Calculated properties

| formula | symmetry | case | method | calculated smallest valence-to-conduction band gap at the same k-point [eV] | observed |
|---|---|---|---|---|---|
| SrCN2 | No. 166 | at the lattice parameters of CaCN2 | PBEsol | 4.006 | - |
| ZnCdGeSiO6 | R3 | +3% uniaxial strain along [0001] | HSE06@PBE | 4.217 | - |
| SnSi2O6 | C2 | +1.2% biaxial strain in the (010) plane | HSEsol | 5.168 | - |
| Al6P3As2Sb | No. 156 | at the lattice parameters of Ga6P3As2Sb | PBE0 | 1.837 | - |
| Na6Cl5I | No. 65 | +1.5% (001) biaxial strain, out-of-plane dimension fixed | HSE06@PBE | 5.600 | - |
| orthorhombic perovskite ZrSrO3 | No. 62 | +0.75% [010] uniaxial strain | MS2 | 4.156 | - |
| ZnCdMg2S4 | No. 99 | pressure: 4.5 GPa | PBEsol | 1.401 | - |
| GeSi2N4 | No. 11 | biaxially strained by -2.4% in the (001) plane | PBE+D3 | 3.759 | - |
| W2Se3Te | No. 156 | - | GW (G₀W₀@PBE) | 1.566 | - |
| Sn3S2Se4 | No. 164 | P-3m1 chemical order, 33% hetero-pairs | HSE06 | 1.547 | - |
| Tl4V2O7 | P-3m1 | +2% uniaxial strain along [1-100], other dimensions held | r2SCAN | 2.885 | - |
| BP | - | two-dimensional structure | PBEsol+D3(BJ) | 0.853 | - |
| Ge3Sn3N8 | No. 174 | - | HSE06@PBE | 2.001 | - |
| K2Te3 | No. 62 | - | PBE0 | 2.274 | - |
| Bi3SbS6 | - | two-dimensional structure | HSE06@PBE | 1.764 | - |
| TiSi3O8 | No. 65 | biaxially strained by -1.6% in the (100) plane | SCAN | 2.426 | - |
| CaCdHg6S8 | P-42m | at 2 GPa | HSE06@PBE | 1.083 | - |
| rhombohedral LaAlO3 | R-3c | +1.6% uniaxial strain along [1-100] | HSE06@PBE | 5.411 | unstrained LaAlO3 (R-3c): band gap = 5.6 eV (single crystal, optical measurement) |
| Sc2CS | No. 160 | - | GW (G₀W₀@PBE) | 1.278 | - |
| AlGaAg2Te4 | No. 82 | - | PBE | 0.580 | - |
| InAl2ScO6 | No. 146 | at the lattice parameters of ScInGa2O6 | r²SCAN0 | 5.840 | - |
| CuPt-ordered GaAlAs2 | R3m | at 0.5 GPa | GW (G₀W₀@PBEsol) | 1.496 | - |
| GeSi3O8 | No. 143 | under uniaxial strain of -4.5% in the [1-100] direction, other dimensions fixed | HSE06@PBE | 6.758 | - |
| zinc-blende SiGe | - | biaxially strained by -0.75% in the (001) plane | GW (G₀W₀@PBE) | 2.405 | - |
| NaCsH2 | No. 166 | - | HSE06@PBE | 3.429 | - |
| 24R-ZnS | - | - | r2SCAN | 2.606 | ZnS (zincblende, F-43m): band gap = 3.66 eV (300 K, direct) |
| BiSbSe3 | - | sheet | HSE06@PBE | 1.532 | - |
| Mo2W2SeTe7 | No. 156 | biaxially strained by -1% in the (0001) plane | HSE06@PBE | 1.385 | - |
| ZrHfCaBaO6 | No. 47 | - | HSE06@PBE | 5.336 | - |
| fluorite-type SrF2 | - | - | GW (G₀W₀@PBEsol) | 10.11 | - |
| ZnMg2O3 | No. 164 | biaxially strained by +1% in the (0001) plane | BLYP | 2.422 | - |
| Pb2Nb2O7 | Fd-3m | - | HSE06@PBE | 2.668 | - |